Crystal	Symmetry	System	experiment	Theory	Remark	Result
GdS	Fm-3m	-	-	DFT-PBE	-	magnetic moment per atom 0.00 μB/atom
MgCdS2	#123	-	-	revTPSS	doubtful: it includes the strain energy of another functional's geometry	E_f -1.02 eV atom⁻¹
PbGeP2	#160	-	-	MACE-MPA-0+D3(BJ) (machine-learned potential)	-	E_f 0.18 eV atom⁻¹
PbGe	#194	-	-	PET-MAD-S 1.6 (machine-learned potential)	doubtful: it relaxed to a cell whose proportions differ from the given one's by over 8%	structural energy difference relative to the I-4m2 form 37.76 meV/atom
Gd4HfSb9	#85	-	-	PBE+U	-	magnetic moment per atom 0.00 μB/atom
cubic molybdenum monocarbide	#225	at 10 GPa	MoC (NaCl type, Fm-3m) at ambient pressure: band gap = 0 eV (a metal, no gap)	DFT (r2SCAN)	-	calculated bandgap 0.00 eV
GaAl3Sb2As2	#6	-	-	DFT (r2SCAN)	-	lowest zone-center optical phonon frequency (negative if imaginary) 55.86 1/cm
TaMoS3Se	#156	-	-	rev-vdW-DF2	-	mean atomic volume 19.3 Å³/atom
MoSe2 (molybdenum(IV) selenide)	-	isolated sheet	-	DFT (r2SCAN)	doubtful	electronic DOS in a window of about ±0.2 eV centered on the Fermi energy 0.460 states/eV per atom
La2Y2N3F3	#6	uniaxial [001] strain of +1.6%, laterally clamped	-	DFT-PBE	-	calculated bandgap 1.96 eV
Ti3S2Se4	#164	-	-	PBE+D3(BJ)	-	E_f -1.22 eV atom⁻¹
La5NiSb3O16	P-1	-	-	PBE+U	-	magnetic moment per atom 0.08 μB/atom
ScIn2GaN4	P3m1	at 10 GPa	-	PET-OMAD-S+D3(BJ) (machine-learned potential)	-	mean atomic volume 13.1 Å³/atom
pyrite-type ruthenium disulphide	-	-	-	DFT (r2SCAN)	-	hole effective mass (harmonic mean over directions) 0.978 m0
WMoTe4	#187	-	-	DFT-PBE	-	calculated bandgap 0.75 eV
PdSeS	#29	(001)-plane biaxial strain: -0.8%	unstrained PdSeS (alloy, Pbca): band gap = 0.65 eV	DFT (LDA)	-	calculated bandgap 0.00 eV
Ga4TeSe3	#10	-	-	PBE0@PBE	-	calculated bandgap 2.08 eV
γ-cuprous bromide	#216	-	volume = 23.03 Å³/atom (diffraction)	revTPSS	-	mean atomic volume 22.8 Å³/atom
defect chalcopyrite CdAl2Te4	-	(001)-plane biaxial strain: +1.5%	-	DFT (LDA)	-	CBM effective mass 0.20 m0
beta-SrSi2	I41/amd	-0.75% biaxial strain in the (001) plane	unstrained SrSi2 (I41/amd): volume = 22.63 Å³/atom (diffraction)	DFT-PBE	-	mean atomic volume 22.7 Å³/atom
Ge15Si	Pm	-4.5% uniaxial strain along [010]	-	HSEsol	-	calculated bandgap 0.20 eV
W3NbS7Se	#156	-	-	GFN1-xTB (tight binding)	-	electronic DOS in a window of about ±0.4 eV centered on the Fermi energy 0.247 states/eV per atom
alpha-LiH2N	I-4	-	-	HSE06@PBE	-	calculated min. direct gap 4.994 eV
SnSiGe2	#156	+3% biaxial strain in (0001), no Poisson relaxation	-	DFT-PBE	-	electronic density of states at the Fermi level N(EF) 0.074 states/eV per atom; total energy per atom referenced to zero strain 19.22 meV/atom; ⟨σ∥⟩ (tension positive) 3.683 GPa
WAg	#65	-	-	MACE-MPA-0 (machine-learned potential)	doubtful: it relaxed to a cell whose proportions differ from the given one's by over 8%	Voigt–Reuss–Hill shear modulus 41.88 GPa; VRH-averaged elastic modulus E 117.5 GPa
Pb2TiHfO6	#25	-	-	DFT (LDA)	-	calculated min. direct gap 2.235 eV
VSe2 (vanadium(IV) selenide)	#164	-	-	DFT (LDA)	not the ground state	mean atomic volume 18.2 Å³/atom
Li2FeCoP2	#115	(001)-plane biaxial strain: +0.5%	-	CHGNet 0.3.0 (machine-learned potential)	-	mean atomic volume 12.9 Å³/atom
Al3Te4	#227	-	-	PET-MAD-S 1.6 (machine-learned potential)	without LO-TO splitting	highest-frequency Γ mode without LO–TO splitting 310 1/cm
Cu2FeSnS4	Fmm2	-	Cu2FeSnS4 (tetragonal stannite, I-42m): band gap = 1.32 eV (powder, UV-Vis-NIR absorption)	DFT (r2SCAN)	-	calculated bandgap 0.25 eV
SnGeS4	#164	+1.12% shear, axes [11-20] and [0001]	-	vdW-DF-cx	-	hole effective mass (harmonic mean over directions) 0.610 m0; total energy per atom referenced to zero strain 0.125 meV/atom; shear stress component 0.169 GPa
HT-lithium cobaltate	-	-	volume = 8.06 Å³/atom (diffraction)	WC	-	mean atomic volume 8.1 Å³/atom